Computed values

AlSb in F-43m, +1% biaxial strain in the (111) plane | GW (G0W0@PBE) | theoretical E_g^dir 2.013 eV; vs expt.: unstrained AlSb (F-43m): smallest direct gap = 2.3 eV
CrNbN2 in P4/mmm, +1.6% uniaxial strain along [001], other dimensions held | DFT-PBEsol | total magnetic moment per atom 0.6 μB/atom
2H-WSe2 in P63/mmc | rVV10 | a-axis length 3.352 angstrom | lattice parameter c 13.18 angstrom | density 8.849 g/cm3 | average nearest-neighbour interatomic distance 2.574 angstrom; vs expt.: a = 3.282, c = 12.937 Å (2H), density = 9 g/cm³ (hexagonal)
BiTaO4 in Cmmm | GW (G0W0@PBE) | theoretical E_g^dir 2.873 eV; vs expt.: BiTaO4 (P-1): band gap = 2.77 eV (powder, UV-visible diffuse reflectance)
HgZnSTe in R3m | HSEsol | theoretical bandgap energy 0.6 eV
Fe5Ni3 in C222, under biaxial strain of +2% in the (001) plane | DFT-PBEsol | total magnetic moment per atom 1.8 μB/atom; vs expt.: unstrained Fe0.625Ni0.375 (alloy): saturation moment per atom = 1.914 μB (2 K, mean moment, mainly fcc)
HfMoSe4 in P2/m, on the lattice of HfVSe4 | LDA (VWN) | electronic density of states near the Fermi level (within about 0.2 eV) 0.631 states/eV per atom | maximum site-projected spin moment 0.000 μ_B
BaBiMnP in I4/mmm | DFT-PBE | compression modulus 44 GPa
InGa7Te3Se5 in P3m1, +1.12% shear strain between [11-20] and [0001] | PBE+D3(BJ) | average nearest-neighbour interatomic distance 2.531 angstrom | shortest In–neighbor distance in the first coordination shell 2.619 angstrom | longest In–neighbour distance in the first coordination sphere 2.635 angstrom
HgSeTeZn in R3m, +2% strain applied along the [11-20] axis | DFT (LDA) | E_strain 1.779 meV atom⁻¹ | uniaxial normal stress (compression negative) 1.086 GPa
Ca2ZrFeO6 in Fm-3m | DFT-PBE (remark: doubtful) | average nearest-neighbour interatomic distance 2.062 angstrom | a-axis length 7.826 angstrom | mean Ca-site bond distance (CN = 12) 2.769 angstrom
Al2Ge2O5 in P-3m1, on the lattice of Sc2Ge2O5 | DFT-HSE06 | theoretical E_g^dir 1.628 eV
RuIr4Co3 in P2, +4.5% shear strain between [001] and [010] | DFT-PBE | electronic density of states near the Fermi level (within about 0.2 eV) 1.378 states/eV per atom | degree of spin polarisation around E_F -1.66 % | maximum site-projected spin moment 1.454 μ_B
AlAuHgO4 in R3m | DFT-PBEsol | theoretical bandgap energy 0.0 eV
Al2AsP in P-6m2 | DFT (LDA) (remark: doubtful) | electronic density of states near the Fermi level (within about 0.2 eV) 0.082 states/eV per atom
Al5Hg in P-6m2 | DFT-PBEsol | electronic density of states near the Fermi level (within about 0.2 eV) 0.419 states/eV per atom
BGa2P3 in Imm2 | DFT-PBEsol | a-axis length 3.589 angstrom | unit-cell edge length b 10.85 angstrom | lattice parameter c 5.198 angstrom | density 3.990 g/cm3 | average nearest-neighbour interatomic distance 2.104 angstrom | shortest Ga–neighbor distance in the first coordination shell 2.314 angstrom
Cd3Ga2Pt3 in Pmm2, 16 GPa | RPBE | electronic density of states near the Fermi level (within about 0.2 eV) 0.323 states/eV per atom
NiS3 in Pmmm | DFT-PBE (remark: without LO-TO splitting) | maximum zone-center phonon frequency (no LO-TO splitting) 388 cm-1
HfPtSn in F-43m, cell parameters taken from TiPtSn | DFT-r2SCAN | static dielectric constant κ 17
Hg2SSeTe2Zn2 in P3m1 | optB88-vdW+U | theoretical bandgap energy 0.0 eV
CuMgP in Pnma | DFT-PBEsol (remark: without LO-TO splitting) | maximum zone-center phonon frequency (no LO-TO splitting) 337 cm-1
MoP in P-6m2, at 2.5 GPa | DFT-PBE | lowest zone-center optical phonon frequency (negative if imaginary) 401.2 cm-1
elemental tantalum in Im-3m, under biaxial strain of +1.5% in the (110) plane | DFT (LDA) | electronic density of states near the Fermi level (within about 0.2 eV) 1.415 states/eV per atom | mean Fermi velocity ⟨v_F⟩ 5.728 10⁵ m/s
Ge4SSe2Te in Pm, under biaxial strain of +2.25% in the (001) plane, other dimensions fixed | rVV10 | average nearest-neighbour interatomic distance 2.591 angstrom | shortest Te–neighbor distance in the first coordination shell 2.799 angstrom | longest Te–neighbour distance in the first coordination sphere 2.842 angstrom
InO4ScZn in R3m, under biaxial strain of +3% in the (0001) plane, other dimensions fixed | DFT-PBEsol | lowest zone-center optical phonon frequency (negative if imaginary) 81.39 cm-1 | relative permittivity ε_r (electronic contribution, averaged over directions) 4.842 | direction-averaged n(0) 2.200
CoRuSi4 in R-3m | MACE-MPA-0 (machine-learned potential) (remark: without LO-TO splitting) | maximum zone-center phonon frequency (no LO-TO splitting) 334 cm-1
Al2SbBi in R3m | DFT-PBEsol | atomic volume 31 Å³ per atom
wurtzite AlN in P63mc | PBE0@PBE | theoretical bandgap energy 6.2 eV; vs expt.: band gap = 6.2 eV (wurtzite, 300 K, direct)
PtNiSi3 in P3m1 | DFT-PBEsol | electronic density of states near the Fermi level (within about 0.2 eV) 0.445 states/eV per atom | polarization-averaged intraband plasma energy 6.285 eV | unscreened plasma energy in the basal plane 6.424 eV | unscreened plasma frequency along c 5.997 eV | ρ_0λ averaged over transport directions 9.166 10⁻¹⁶ Ω m² | product of resistivity and electron mean free path in the ab plane 8.877 10⁻¹⁶ Ω m²
Y2TiSiO7 in Cm | DFT-PBEsol (remark: doubtful) | orientationally averaged effective hole mass (harmonic average) 3.384 m0
Ta2MoSi6 in I4/mmm | SCAN | electronic density of states near the Fermi level (within about 0.2 eV) 0.217 states/eV per atom